Computed values

Ca4Pt [P2/m]; PET-OMat-S (machine-learned potential); volume 36.7 Å³/atom
K3AlP2 [Ibam]; PET-MAD-S 1.6 (machine-learned potential); volume 28.9 Å³/atom; vs measured: K3AlP2 (P-1): volume = 29.67 Å³/atom (diffraction)
Mg4Se3O [P-43m]; HSE06; lowest optical phonon at the zone centre (negative if imaginary) 86.76 cm⁻¹
Hf2CN4 [P-3m1]; PBEsol; elastic Debye temperature 290.9 K
scandium oxysulfide [P-3m1, No. 164]; PBEsol; mean electron effective mass 0.78 m_e
RhPtZnCd [Pmmm, No. 47]; MS0; density of states within about 0.2 eV of the Fermi level 0.282 states/eV per atom
BaSrMg3O5 [Imm2, No. 44]; LDA; mean electronic relative permittivity 3.915; long-wavelength refractive index (mean over directions) 1.979
Ti5Mn3Ge4 [C2/m]; r²SCAN (remark: doubtful: the cell and its end members may not have kept one structure); energy of mixing from Mn2Ge and Ti2Ge in the I4/mmm structure -95.60 meV/atom
TiTa2Mn [P4/mmm, No. 123]; HSE06; volume 15.9 Å³/atom
Ca3BeN2O [P4/mmm, No. 123]; r²SCAN; formation energy -1.76 eV/atom
K2NaLiCu4Se4 [C2/m, No. 12]; MACE-MPA-0 (machine-learned potential); formation energy -0.64 eV/atom
Na2AlGaSe4 [I-42m, No. 121]; r²SCAN; mean electronic relative permittivity 5.375; long-wavelength refractive index (mean over directions) 2.318; birefringence (extraordinary less ordinary index) 0.262